DFT results

B2 LiPd by DFT (PBEsol) (remark: without LO-TO splitting) => maximum zone-center phonon frequency (no LO-TO splitting) 394 cm^-1
monoclinic La4S2TeSeH4 (#12), (010) biaxial strain, ε_∥ = +1.5%, ε_⊥ = 0 by DFT (PBEsol) (remark: without LO-TO splitting) => maximum zone-center phonon frequency (no LO-TO splitting) 1040 cm^-1
33R-carborundum, biaxially strained by +1.5% in the (0001) plane by DFT (PBEsol) (remark: without LO-TO splitting) => maximum zone-center phonon frequency (no LO-TO splitting) 929 cm^-1; vs experimental value: unstrained SiC (3C (zinc blende), F-43m): highest zone-centre phonon = 797.5 cm⁻¹ (292 K, FTIR reflectance)
hexagonal VHfS4 (#187) by r2SCAN+D3(BJ) (remark: without LO-TO splitting) => maximum zone-center phonon frequency (no LO-TO splitting) 395 cm^-1
monoclinic SrPbCdO2Cl2 (#8) by r2SCAN meta-GGA (remark: without LO-TO splitting) => maximum zone-center phonon frequency (no LO-TO splitting) 533 cm^-1
hexagonal ordered Mg0.5Cd1.5Pd (#191) by HSE06 hybrid DFT (remark: without LO-TO splitting) => maximum zone-center phonon frequency (no LO-TO splitting) 235 cm^-1
Pb2Sn2ZnTe5 (P3m1) by r2SCAN meta-GGA (remark: without LO-TO splitting) => maximum zone-center phonon frequency (no LO-TO splitting) 179 cm^-1
hexagonal Mo3N (#187) by DFT (PBEsol) (remark: without LO-TO splitting) => maximum zone-center phonon frequency (no LO-TO splitting) 544 cm^-1